First-principles data

compound & symmetry & case & method & remark & result & expt. \\
\hline
Ti$_5$Ru$_6$Sb(001) surface & No. 71 & 19.6 Å thick film & DFT-r2SCAN & - & specific surface energy 2.91 J/m^2 & - \\
WSTe & - & iodine incorporated on the sulfur sublattice (IS) in a sheet, on 1 of 12 sublattice sites & optPBE-vdW & - & computed largest spacing between adjacent energy levels near the Fermi level 0.982 eV; computed HOMO-LUMO gap 0.000 eV & - \\
TlC$_4$O$_2$F$_2$ & No. 2 & phosphorus incorporated on the oxygen sublattice (PO) (site 2 of 2), dopant: P, 12.5% & DFT (LDA) & doubtful: the moment doesn't fit the electron count, so bands are partly filled on this k-mesh & computed largest spacing between adjacent energy levels near the Fermi level 1.250 eV; computed HOMO-LUMO gap 0.000 eV & - \\
MgLaCd & No. 63 & - & SCAN & doubtful: it includes the strain energy of another functional's geometry & ΔE$_{mix}$ vs. I4/mmm MgLa$_2$ and I4/mmm MgCd$_2$ -223.2 meV atom⁻¹ & - \\
Fe$_2$TiO$_5$ & No. 15 & - & LDA+U & - & maximum site-projected spin moment 4.061 Bohr magnetons & - \\
Eu$_2$CoS$_2$Te$_2$O$_{14}$ & No. 2 & selenium incorporated on the oxygen sublattice (SeO) (site 7 of 7), on 1 of 28 sublattice sites & DFT-PBEsol & - & total spin moment per cell 26 Bohr magnetons; maximum site-projected spin moment 6.381 Bohr magnetons & - \\
HfZrVSe$_6$ & No. 146 & - & r2SCAN+D3(BJ) & - & formation energy -1.27 eV/atom & - \\
WMo$_2$SnS$_8$ & No. 187 & selenium incorporated on the sulfur sublattice (SeS) (site 1 of 4), on 1 of 24 sublattice sites & r2SCAN+D3(BJ) & - & length of lattice vector a 3.277 Å; lattice parameter c 24.64 Å; mean dopant–neighbour distance over the 3 closest atoms 2.547 Å; volume change per atom 0.628 % & - \\
Ti$_5$In & - & thin film exposing the (010) face, around 12 angstroms thick, outermost titanium swapped out for niobium & HSE12 & - & E$_{vac}$ − E$_F$ 4.83 eV & - \\
LiMgBN2 & I-4m2 & (100) surface, 15.1 Å film & DFT (LDA) & doubtful: it includes the strain energy of another functional's geometry & specific surface energy 0.82 J/m^2 & - \\
Hf3ZrS2Se6 & - & neutral Se vacancy (site 6 of 6) in a sheet, 36-atom cell, from the pure elements & r2SCAN+rVV10 & doubtful & ΔE$_f$ 3.59 eV & - \\
MgSc$_4$PdCu$_2$(11-20) surface & No. 166 & 11.7 Å thick film & DFT-r2SCAN & - & specific surface energy 1.25 J/m^2 & - \\
Ti$_2$PS$_2$ & No. 166 & - & rVV10 & without LO-TO splitting & highest optical phonon frequency at Γ 393 cm^-1 & - \\
Sc$_3$SiC & No. 221 & indium incorporated on the silicon sublattice (InSi), dopant: In, 25% & MGGAC & - & density of states N(E) averaged over approximately E$_F$ ± 0.4 eV 0.359 states/eV per atom & - \\
SrAu$_4$ZnIn & No. 119 & - & PET-OMAD-S (machine-learned potential) & - & c$_{44}$ 18.18 GPa; Poisson's ratio (Voigt–Reuss–Hill average) 0.385; polycrystalline longitudinal sound velocity 3.108 km s⁻¹; aggregate shear-wave velocity V$_S$ 1.345 km s⁻¹; θ$_D$ from elastic constants 167.7 K & - \\
HgZn$_3$Te$_4$(010) surface & No. 8 & 6.5 Å thick film & PBEsol+D3(BJ) & - & electron affinity (EA) 3.56 eV & - \\
M'-YTaO$_4$ & - & calcium incorporated on the tantalum sublattice (CaTa), on 1 of 4 sublattice sites & revPBE0 & - & computed largest spacing between adjacent energy levels near the Fermi level 3.143 eV; computed HOMO-LUMO gap 0.501 eV; total spin moment per cell 3 Bohr magnetons; maximum site-projected spin moment 0.695 Bohr magnetons & undoped YTaO4 (P2/c): band gap = 5.1 eV (powder, absorption edge and luminescence excitation) \\
Sr$_2$PtAl & No. 160 & - & DFT-PBEsol & - & lowest optical phonon frequency at Γ (imaginary shown as negative) 70.02 cm^-1 & - \\
LaZnSi(110) surface & No. 109 & 4.5 Å thick film & PET-MAD-S 1.6 (machine-learned potential) & - & specific surface energy 1.21 J/m^2 & - \\
YbNi$_4$Au & No. 216 & neutral nickel-site vacancy (VNi), calculated in a cell of 24 atoms & AM05 & doubtful; 4f moments left out & total spin moment per cell 3.632 Bohr magnetons & - \\
NbMoWPt$_2$Si$_6$ & No. 8 & - & DFT (LDA) & doubtful: it includes the strain energy of another functional's geometry & ΔE$_{mix}$ vs. Cm NbMo$_2$Pt$_2$Si$_6$ and Cm NbW$_2$Pt$_2$Si$_6$ 0.224 meV atom⁻¹ & - \\
Mo3Al2C & P4132 & W substituting for Mo, 1 in 12 & MGGAC & - & density of states N(E) averaged over approximately E$_F$ ± 0.4 eV 0.607 states/eV per atom & - \\
ScF$_3$ & No. 221 & bromine incorporated on the fluorine sublattice (BrF), on 1 of 24 sublattice sites & r2SCAN+SOC & - & ΔE$_{sub}$ 3.64 eV & - \\
Hf$_2$Nb$_3$TiC$_6$(100) surface & No. 12 & 9.5 Å thick film & DFT-HSE06 & - & E$_{vac}$ − E$_F$ 3.55 eV & - \\